r²SCAN run on BaCoAuP [P4/nmm] finished: nearest neighbours (Co–P) = 2.22 Å, nearest neighbours (Au–Au) = 2.74 Å, nearest neighbours (Ba–P) = 3.28 Å
r2SCAN+rVV10 run on lanthanum aluminum iodide La3Al2I2 [C2/m, no. 12] finished: volume = 32.5 Å³ per atom [lab value: volume 32.04 Å³/atom (diffraction)]